First-principles data

When delafossite CuAlO2 (space group R-3m) (+1% biaxial strain in the (0001) plane) is calculated with GLLB-SC, the computed Eg is 3.41 eV.
We ran HSE06@PBE on MgZn2O3 (space group I-4m2, tetragonal) (under biaxial strain of +2% in the (100) plane) and found that its computed Eg is 3.08 eV. When MgZn2O3 (alloy, P63mc) is measured, the band gap is 3.99 eV (film, optical transmission).
We ran GW (G₀W₀@PBE) on BeCdSSe (space group P3m1, trigonal) and found that its computed Eg is 2.06 eV.
We ran PBEsol on stishovite (SiO2) (at 2 GPa) and found that its computed Eg is 5.48 eV. When SiO2 (P42/mnm) at ambient pressure is measured, the optical gap is 8.75 eV (single crystal, 290 K, optical absorption threshold).
When ordered Sc0.5Ga0.5N (space group R-3m, rhombohedral) (under biaxial strain of +1% in the (0001) plane) is calculated with HSEsol, the computed Eg is 2.60 eV.
When rock-salt NaCl (space group Fm-3m) is calculated with optB88-vdW, the computed Eg is 5.19 eV. In experiments on it, the band gap is 9.1 eV.
When GeSiC2 (space group P-6m2) (-1% uniaxial strain along [1-100]) is calculated with HSE06, the computed Eg is 2.12 eV.
We ran GW (G₀W₀@PBE) on argutite (GeO2) and found that its computed Eg is 3.61 eV. Experiment gives GeO2 (P42/mnm) a band gap of 4.68 eV (rutile, 10 K, optical absorption).
When Na2O (space group Fm-3m, cubic) (at 15 GPa) is calculated with mBJ, the computed Eg is 6.19 eV.
When BeZnSe2 (space group R3m) (+1% biaxial strain in the (0001) plane) is calculated with PBE0@PBE, the computed Eg is 4.10 eV.
We ran PBE on ordered Si0.5Ge0.5 (space group Pmma, orthorhombic) and found that its computed Eg is 0.26 eV. Experiment gives Si0.5Ge0.5 (alloy, amorphous) an optical gap of 1.45 eV (film, hydrogenated a-Si,Ge:H, about 50 at.% Ge, glow discharge, Tauc plot).
When antifluorite Li2Se (space group Fm-3m) is calculated with GLLB-SC, the computed Eg is 5.25 eV.